Calculated properties

Calculations on rhombohedral antimony tritelluride (Sb$_2$Te$_3$) (space group R$\bar{3}$c) with hybrid DFT (HSE06) yield a volume of 36 Å³ per atom. Experiment gives Sb2Te3 (R-3m) a volume of 31.97 Å³/atom (302 K, diffraction). Calculations on D019 Fe$_3$Ga (-3% (0001) biaxial strain, out-of-plane dimension fixed) with DFT (r2SCAN) yield a spin polarisation near the Fermi level of -43.52 % and a largest spin moment on one atom of 2.433 μB. When unstrained Fe3Ga (Fm-3m) is measured, the ordered moment is 2.5 μB (for Fe). Calculations on orthorhombic Ta$_2$W$_3$C$_2$N$_3$ (space group Amm2) ((010)-plane biaxial strain: -4.5%) with BLYP yield a calculated band gap of 0.0 eV. With DFT-PBEsol, we obtain for monoclinic NaHfPO$_5$ (space group C2/c) (remark: doubtful) a hole mass (harmonic mean over directions) of 0.907 m_e. Calculations on tetragonal intermetallic CoPt$_6$Sn (space group P4/mmm) with DFT-PBEsol yield a longitudinal speed of sound in a polycrystal of 4.317 km/s, a transverse speed of sound in a polycrystal of 2.022 km/s and an elastic Debye temperature of 274.1 K. Calculations on cubic palladium tantalum fluoride PdTaF$_6$ (space group Fm$\bar{3}$m) with SOGGA yield a calculated band gap of 0.0 eV. With PET-MAD-S 1.6 (machine-learned potential), we obtain for orthorhombic Ag$_3$GeS$_4$ (space group Pmn2$_1$) (uniaxial strain ∥ [001]: -2%) a volume of 22 Å³ per atom. Calculations on C14H4Br10 (space group P-1) with rVV10 yield a mean electron effective mass of 0.62 electron masses. Calculations on tetragonal intermetallic Zn$_8$In (space group I4/mmm) with PET-OMat-S (machine-learned potential) (remark: without LO-TO splitting) yield a highest zone-center phonon frequency of 149 cm⁻¹. With DFT (r2SCAN), we obtain for tetragonal intermetallic Hf$_4$ZnIn$_3$ (space group I4/mmm) a density of states within about 0.2 eV of the Fermi level of 0.615 states/eV per atom. Calculations on Ga3AlNP3 (space group Amm2) with GFN1-xTB (tight binding) yield a volume of 20 Å³ per atom. With r²SCAN+D3(BJ), we obtain for trigonal mercury oxide (HgO) (space group P3$_2$21) a mean electron effective mass of 2.16 electron masses. With DFT-PBEsol, we obtain for orthorhombic ordered BaZn$_{0.5}$Cd$_{0.5}$ (space group Imm2) a volume of 32 Å³ per atom. Calculations on MnS (space group P42/mnm) (on the lattice of CdS) with hybrid DFT (HSE06) yield a largest spin moment on one atom of 4.574 μB. When unstrained MnS (α, Fm-3m) is measured, the ordered moment is 5 μB (for Mn, 4.2 K). Calculations on Cd4CuO5 (space group I4/m) with DFT (r2SCAN) yield a net magnetic moment of 0.1 μB per atom. Calculations on monoclinic silver zinc indium selenide AgZn$_2$InSe$_4$ (space group Pm) (cell parameters taken from AgZn$_2$GaSe$_4$) with hybrid DFT (HSE06) yield a calculated smallest direct gap of 0.677 eV.